DFT results

Compound  Space group  Case  Method  Polycrystalline longitudinal sound velocity [km/s]  Aggregate shear-wave velocity VS [km/s]  Debye temperature derived from elastic moduli [K]  measured
CsCl-type CdLa  Pm-3m  -  PET-OMat-S (machine-learned potential)  2.839  1.207  130.0  -
CaSiO3  Pm-3m  on the lattice of PbSiO3  MACE-MPA-0 (machine-learned potential)  7.720  4.841  719.7  unstrained CaSiO3 (wollastonite, P-1): longitudinal speed of sound = 7.48 km/s, transverse speed of sound = 4.26 km/s, Debye temperature = 594 K (from elastic constants)
HfC  Fm-3m  constrained to the TaC lattice  PET-OMat-S (machine-learned potential)  6.942  4.058  598.5  unstrained HfC (NaCl type, Fm-3m): Debye temperature = 461 K (298 K, diffraction, X-ray Debye-Waller factors)
antiperovskite Sr3PbO  Pm-3m  -  r2SCAN meta-GGA  4.101  2.574  278.9  -
Li6MgCl8  Fm-3m  -  PET-OMAD-S (machine-learned potential)  4.951  2.899  368.2  -
B2 NiAl  Pm-3m  constrained to the RuAl lattice  SevenNet-0 (machine-learned potential)  4.556  1.724  244.0  -
IrInBi  F-43m  -  PET-MAD-S 1.6 (machine-learned potential)  3.408  1.630  191.5  -
Sr2PbSnO6  Fm-3m  -  DFT (PBEsol)  5.763  3.175  435.4  -
Ru2P  Fm-3m  -  PET-OMat-S (machine-learned potential)  5.801  2.466  342.8  -
RuGe  Pm-3m  constrained to the RuSi lattice  CHGNet 0.3.0 (machine-learned potential)  6.373  1.680  244.8  -
HfMg2  Fd-3m  -  MACE-MPA-0 (machine-learned potential)  4.612  2.543  303.6  -
4H-SiC  -  starting from P63mc structure 1  rev-vdW-DF2  12.08  7.662  1148  longitudinal speed of sound = 13.5 km/s (4H), Debye temperature = 1300 K (4H, 300 K); SiC (phase not stated): transverse speed of sound = 7640 m/s (ceramic, density 3.1 g/cm3, acoustic microscopy pulse echo)
ordered Mo0.5W0.5Co2  F-43m  -  PET-OMat-S (machine-learned potential)  5.646  3.223  465.9  -
antiperovskite Sc3InC  -  -  r2SCAN meta-GGA  6.931  4.382  539.4  -
beta-HgS  -  constrained to the CdS lattice  BLYP  3.174  1.393  154.8  unstrained HgS (cinnabar, P3121): longitudinal speed of sound = 2.4 km/s, transverse speed of sound = 1.27 km/s; unstrained HgS (phase not stated): Debye temperature = 152 K (calorimetric, extrapolated to 0 K)
rock-salt SnTe  Fm-3m  -  DFT (PBEsol)  3.672  2.171  227.7  longitudinal speed of sound = 3005 m/s, transverse speed of sound = 1750 m/s (ultrasonic pulse echo), Debye temperature = 170.5 K (NaCl type, 4.5e+20 carriers per cm³, from elastic constants)
Cs4CaPb3Br12  Im-3m  -  MACE-MPA-0 (machine-learned potential)  2.721  1.415  135.2  -
Ca3PI3  Pm-3m  -  PET-MAD-S 1.6 (machine-learned potential)  4.077  2.424  247.6  -
B2 IrAl  Pm-3m  -  r2SCAN meta-GGA  5.443  2.857  400.3  -
rock-salt PbSe  Fm-3m  -  DFT-LDA  3.456  1.978  217.9  longitudinal speed of sound = 3220 m/s (NaCl type), transverse speed of sound = 1760 m/s (NaCl type), Debye temperature = 153 K (rock salt, ceramic, calorimetric, low-temperature heat capacity)
TiPdSi  F-43m  -  PET-OMat-S (machine-learned potential)  6.252  3.192  415.1  -
cubic Laves phase SrPd2  Fd-3m  -  PET-OMat-S (machine-learned potential)  3.855  1.954  237.1  -
GaSb  F-43m  constrained to the InSb lattice  PET-OMAD-S (machine-learned potential)  3.423  2.261  226.1  unstrained GaSb (ZnS type, F-43m): Debye temperature = 270 K
CaF2-type CoSi2  -  -  GFN1-xTB (tight binding)  7.029  3.015  424.1  Debye temperature = 520 K (calorimetric, low-temperature specific heat)